formula & symmetry & system & theory & remark & result & observed \\
\hline
hexagonal RbBaP (rubidium barium phosphide) & P6$_{3}$/mmc & - & GAM & doubtful & m$_{e}$* 0.21 m_e & - \\
cubic Cu$_{2}$P (copper phosphide) & Fm$\bar{3}$m & - & DFT (LDA) & - & minimum optical phonon frequency ω$_{min}$ at the Γ point (imaginary modes negative) 161.7 cm⁻¹ & - \\
tetragonal BaRuCoAs$_{2}$ (barium ruthenium cobalt arsenide) & I$\bar{4}$m2 & - & DFT-HSE06 & - & minimum optical phonon frequency ω$_{min}$ at the Γ point (imaginary modes negative) 85.09 cm⁻¹ & - \\
tetragonal ScBa$_{2}$O$_{3}$Cl & P4/nmm & - & r2SCAN+D3(BJ) & - & calculated lowest direct band-gap energy E$_{dir}$ 4.189 eV & - \\
Ge2TeSe4S2 & C2 & -1% uniaxial strain along [010] & LAK & doubtful: the gap is so narrow that the bands may be crossed or inverted & calculated bandgap energy 0.11 eV & - \\
LuTaO4 & P2/c & +2.4% uniaxial strain along [010], other dimensions held & DFT-HSE06 & - & calculated bandgap energy 6.06 eV & - \\
hexagonal LaPtSn intermetallic & P$\bar{6}$m2 & -3.6% equibiaxial strain in (11$\bar{2}$0) & rMS-RPBEl & - & mean atomic volume 23.9 Å^3/atom & unstrained LaPtSn (Pnma): volume 23.63 Å³/atom (diffraction) \\
cubic BaLu$_{2}$O$_{4}$ (barium lutetium oxide) & Fd$\bar{3}$m & - & DFT-PBEsol & - & C44 49.52 GPa; VRH Poisson's ratio 0.368; polycrystalline longitudinal sound velocity 4.556 km s⁻¹; transverse wave speed c$_{T}$ in a polycrystalline solid 2.080 km s⁻¹; elastic Debye temperature θ$_{D}$ 274.5 K & - \\
monoclinic VMn$_{2}$ intermetallic & C2/m & - & r2SCAN+rVV10 & doubtful & electronic density of states near the Fermi level (within about 0.2 eV) 0.553 states/eV per atom; DOS spin polarization near E$_{F}$ -16.51 %; maximum local spin moment 3.436 μ_B & - \\
tetragonal CaLaRu$_{2}$Sn$_{2}$ intermetallic & P4mm & +1.5% equibiaxial strain in (001) & DFT-r2SCAN & - & minimum optical phonon frequency ω$_{min}$ at the Γ point (imaginary modes negative) 77.48 cm⁻¹ & - \\
VPd3 & Pm-3m & - & SCAN+rVV10 & - & magnetic moment per atom 0.32 μ_B/atom & - \\
tetragonal YOsGe$_{3}$ (yttrium osmium germanide) & I4mm & - & DFT-r2SCAN & without LO-TO splitting & ω$_{max}$(Γ) 290 cm⁻¹ & - \\
ZrTiTe4 & P2/m & +2.4% biaxial strain in the (100) plane & rVV10 & - & electronic density of states near the Fermi level (within about 0.2 eV) 0.416 states/eV per atom; ΔE vs. the undeformed cell 8.587 meV/atom; mean biaxial stress (tension positive) 1.918 GPa & - \\
rhombohedral ordered In$_{0.8}$Al$_{0.2}$As$_{0.8}$Sb$_{0.2}$ & R3m & - & LAK & doubtful: it includes the strain energy of another functional's geometry & formation enthalpy -0.41 eV/atom & - \\
cubic TaRu$_{2}$In intermetallic & Fm$\bar{3}$m & in the unit cell of TaRu$_{2}$Al & DFT-r2SCAN & - & electronic density of states near the Fermi level (within about 0.2 eV) 0.113 states/eV per atom & - \\
trigonal SrMg$_{2}$P$_{2}$ (strontium magnesium phosphide) & P$\bar{3}$m1 & ε_[0001] = +0.8%, uniaxial & DFT-PBEsol & without LO-TO splitting & ω$_{max}$(Γ) 313 cm⁻¹ & - \\
cubic WMoPtAl intermetallic & F$\bar{4}$3m & in the unit cell of WMoNiAl & DFT-PBEsol & - & electronic density of states near the Fermi level (within about 0.2 eV) 0.726 states/eV per atom; mean Fermi speed 3.411 10⁵ m/s & - \\
rhombohedral NiZrO$_{3}$ (nickel zirconium oxide) & R$\bar{3}$ & - & TASK & - & magnetic moment per atom 0.40 μ_B/atom & - \\
trigonal ZrPd$_{2}$P$_{2}$ (zirconium palladium phosphide) & P$\bar{3}$m1 & - & DFT-HSE06 & - & electronic density of states near the Fermi level (within about 0.2 eV) 0.538 states/eV per atom & - \\
orthorhombic ZnSbI & Cmcm & - & HSE06+D3(BJ) & - & m$_{e}$* 0.19 m_e & - \\
Cs3TaO2S2 & Imm2 & under an applied pressure of 1.5 GPa & DSH & - & calculated bandgap energy 5.76 eV & - \\
hexagonal Mo$_{3}$Rh$_{2}$Ni intermetallic & P$\bar{6}$m2 & - & DFT-PBEsol & - & minimum optical phonon frequency ω$_{min}$ at the Γ point (imaginary modes negative) 72.04 cm⁻¹ & - \\
triclinic GaB$_{4}$As$_{3}$PSb & P1 & -2.4% axial strain along [100] at fixed cross-section & DFT-r2SCAN & - & ΔE vs. the undeformed cell 6.566 meV/atom; stress along the uniaxial loading direction (positive for tension) -5.676 GPa & - \\
monoclinic SrZn$_{2}$F$_{6}$ (strontium zinc fluoride) & C2/m & +2.4% equibiaxial strain in (001) & DD-r2SCANH & - & calculated bandgap energy 10.55 eV & - \\